{"compound": "Cu2InSeS2", "space_group": "Cc", "system": "(010) surface, 11.6 Å film", "method": "GGA-PBEsol", "density of electronic states g(E) within roughly 0.2 eV on either side of the Fermi level [states/eV per atom]": 0.575}
{"compound": "tetragonal Ba₂SrPd₄Sn₃", "space_group": "P4̄m2, No. 115", "system": "Pd_Sn× (4-fold site), simulation box of 30 atoms", "method": "HISS", "density of electronic states g(E) within roughly 0.4 eV on either side of the Fermi level [states/eV per atom]": 0.425}
{"compound": "monoclinic Sc₂BiSbTe₆", "space_group": "Cm, No. 8", "system": "Scᵢ×, simulation box of 30 atoms", "method": "r2SCAN+D3(BJ)-ATM", "remark": "doubtful: the moment doesn't fit the electron count, so bands are partly filled on this k-mesh", "total magnetization of the cell [Bohr magnetons]": 2.553, "maximum spin magnetic moment on a single atom [Bohr magnetons]": 0.312}
{"compound": "orthorhombic FeCuIr₄Al₈", "space_group": "Pmmm, No. 47", "method": "r²SCAN", "density of electronic states g(E) within roughly 0.4 eV on either side of the Fermi level [states/eV per atom]": 0.345, "E_mix (ref. FeIr₂Al₄ and CuIr₂Al₄, both P4/mmm) [meV/atom]": -1.329}
{"compound": "tetragonal ordered Hf₀.₅Zr₀.₅TaGe", "space_group": "I4mm, No. 107", "system": "Zr_Ta×, simulation box of 30 atoms", "method": "HSE", "density of electronic states g(E) within roughly 0.4 eV on either side of the Fermi level [states/eV per atom]": 0.404}
{"compound": "monoclinic Ag₂SnTe₃", "space_group": "Cc, No. 9", "system": "As_Te (site 3 of 3), 1-in-18 replacement", "method": "LDA", "ΔE_sub [eV]": 0.59}
{"compound": "Ni9HfTi8", "space_group": "P31m", "method": "OFR2", "remark": "doubtful: it includes the strain energy of another functional's geometry", "heat of formation [eV atom⁻¹]": -0.37}
{"compound": "hexagonal HfZrMoN₃", "space_group": "P6₃mc, No. 186", "system": "Sn_Mo, 1-in-8 replacement", "method": "r²SCAN", "lattice constant a [Å]": 3.073, "c-axis lattice parameter [Å]": 16.58, "⟨dNN⟩ (dopant site, 6-fold coordination) [Å]": 2.253, "volumetric strain based on volume per atom [%]": 1.213}
{"compound": "Nb₂GaC MAX phase", "space_group": "P6₃/mmc, No. 194", "system": "Fe_Ga, 12.5% Fe-doped", "method": "v2-sregTM", "density of electronic states g(E) within roughly 0.4 eV on either side of the Fermi level [states/eV per atom]": 0.407, "spin polarization ratio near the Fermi energy [%]": -0.47, "maximum spin magnetic moment on a single atom [Bohr magnetons]": 2.704}
{"compound": "tetragonal Rh₂PtIn", "space_group": "P4/mmm, No. 123", "system": "Zn_In, 1-in-8 replacement", "method": "HSEsol", "density of electronic states g(E) within roughly 0.4 eV on either side of the Fermi level [states/eV per atom]": 0.520}
{"compound": "A15 Cr₃Ir", "system": "Zn_Ir, 1-in-8 replacement", "method": "r²SCAN", "density of electronic states g(E) within roughly 0.4 eV on either side of the Fermi level [states/eV per atom]": 1.206}
{"compound": "Heusler GdAu₂In", "system": "V_Au×, simulation box of 32 atoms", "method": "BEEF-vdW", "density of electronic states g(E) within roughly 0.4 eV on either side of the Fermi level [states/eV per atom]": 0.768, "spin polarization ratio near the Fermi energy [%]": -46.71, "total magnetization of the cell [Bohr magnetons]": 56.48, "maximum spin magnetic moment on a single atom [Bohr magnetons]": 6.768}
{"compound": "hexagonal ordered Sr₀.₅Ca₀.₅Pd₂In", "space_group": "P6̄m2, No. 187", "system": "V_In×, 32 atoms per supercell, pure elements as reference", "method": "r2SCAN+SOC", "remark": "doubtful: it includes the strain energy of another functional's geometry", "E_form [eV]": 2.42}
{"compound": "monoclinic BaScAuSe₃", "space_group": "P2₁/m, No. 11", "system": "(010) facet, 4.1 Å thick film", "method": "TASK", "ionization potential [eV]": 5.42}
{"compound": "monoclinic ordered Ga₀.₅Al₀.₅P₀.₅Sb₀.₅", "space_group": "Pm, No. 6", "system": "Zn_Al (site 1 of 3), 1-in-12 replacement", "method": "WC", "remark": "doubtful: it includes the strain energy of another functional's geometry", "ΔE_sub [eV]": 0.80}
{"compound": "triclinic HgZn₆Te₇", "space_group": "P1, No. 1", "system": "V_Te× (site 2 of 7), simulation box of 28 atoms", "method": "DSH", "calculated widest band gap in the vicinity of the Fermi level [eV]": 1.905, "calculated energy separation between the highest filled and lowest empty states [eV]": 1.905}
{"compound": "trigonal PdNi₃GeSi", "space_group": "P3m1, No. 156", "method": "r²SCAN", "density of electronic states g(E) within roughly 0.2 eV on either side of the Fermi level [states/eV per atom]": 0.533}
{"compound": "rhombohedral SrPdF₆", "space_group": "R3̄m, No. 166", "system": "(112̄0) facet, 10.9 Å thick film", "method": "GGA-PBEsol", "EA [eV]": 6.75}
{"compound": "monoclinic KAg₃Te₂", "space_group": "C2/m, No. 12", "system": "(110) facet, 8.6 Å thick film", "method": "HSE", "calculated lowest direct bandgap [eV]": 1.601}
{"compound": "CdF2", "space_group": "P42/mnm", "system": "(110) surface, 18.1 Å film", "method": "BEEF-vdW", "ionization potential [eV]": 8.31, "experimental value": "CdF2 (Fm-3m): ionisation energy = 11.7 eV (photoemission threshold, UPS)"}
{"compound": "Li3SbNi2O6", "space_group": "C2/m", "method": "mTASK", "maximum spin magnetic moment on a single atom [Bohr magnetons]": 1.706, "experimental value": "ordered moment = 1.62 μB (for Ni, at a low temperature, by neutron diffraction, on a powder)"}
{"compound": "monoclinic Mg₃YCu₈", "space_group": "Cm, No. 8", "system": "Mn_Cu (site 1 of 4), 1-in-24 replacement", "method": "GGA-PBEsol", "ΔE_sub [eV]": 0.94}
{"compound": "monoclinic Rb₉BaCu₂Sb₄", "space_group": "Cm, No. 8", "system": "dopants on nearby sites", "method": "HSE12", "remark": "doubtful: it includes the strain energy of another functional's geometry", "pairwise interaction energy ΔE_int (positive = repulsive) [eV]": -0.468}
{"compound": "hexagonal BaSr₂Ag₆", "space_group": "P6/mmm, No. 191", "system": "(101̄0) facet, 21.4 Å thick film", "method": "HISS", "remark": "doubtful: it includes the strain energy of another functional's geometry", "surface energy [J/m²]": 0.65}